DFT results

- CoNiSi3 [No. 186]: r2SCAN volume 12.7 Å³/atom
- AgCuGa2Se4 [I-4]: r2SCAN volume 23.3 Å³/atom
- Nb3SiTe6 [No. 62]: r2SCAN+rVV10 volume 26.1 Å³/atom [expt.: volume 25.47 Å³/atom (diffraction)]
- CaPb [No. 123], ISPIN = 1: r2SCAN+rVV10 volume 28.9 Å³/atom
- Hg8Te7Se [F-43m]: r2SCAN+rVV10 volume 34.0 Å³/atom
- B4Cs2O9Si [No. 5]: r2SCAN volume 14.2 Å³/atom
- Fe2Mo3O12 [No. 60]: r2SCAN volume 16.5 Å³/atom
- CsS2Yb [No. 194]: r2SCAN+rVV10 volume 27.9 Å³/atom
- Ni7O8 [No. 225]: r2SCAN+U+rVV10 volume 9.4 Å³/atom
- spinel CoCr2O4 [No. 227]: r2SCAN+U volume 10.4 Å³/atom [expt.: volume 10.34 Å³/atom (diffraction)]
- Cu3GaTe4 [No. 121]: r2SCAN+rVV10 volume 25.6 Å³/atom
- Cd8Ge7P16W [No. 82]: r2SCANh volume 22.4 Å³/atom
- CaCu2Mg4 [No. 136]: r2SCAN volume 20.9 Å³/atom
- Gd3N3Ni2Si2 [No. 139]: r2SCAN volume 14.2 Å³/atom
- GeLiNdO4 [No. 60]: r2SCAN volume 11.8 Å³/atom [expt.: volume 11.72 Å³/atom (diffraction)]
- Br12NiSc7 [No. 148]: r2SCAN+rVV10 volume 25.9 Å³/atom
- Ni5Pt6 [P1]: r2SCAN volume 13.5 Å³/atom
- Mg2Na3S6Sb [No. 12]: r2SCAN volume 20.1 Å³/atom
- vacancy-ordered double perovskite Rb2SnBr6 [Fm-3m]: r2SCAN volume 34.6 Å³/atom
- ordered Ga0.2Al0.8Sb [No. 44]: r2SCAN+rVV10 volume 29.0 Å³/atom
- CdO72Sr11V24 [No. 6]: r2SCAN volume 12.4 Å³/atom
- Ca3Ni2O7 [No. 36]: r2SCAN volume 10.8 Å³/atom
- ZrAsS [Immm]: r2SCAN+rVV10 volume 19.2 Å³/atom
- Ge4La5 [No. 62]: r2SCAN+rVV10 volume 28.5 Å³/atom [expt.: volume 28.46 Å³/atom (diffraction)]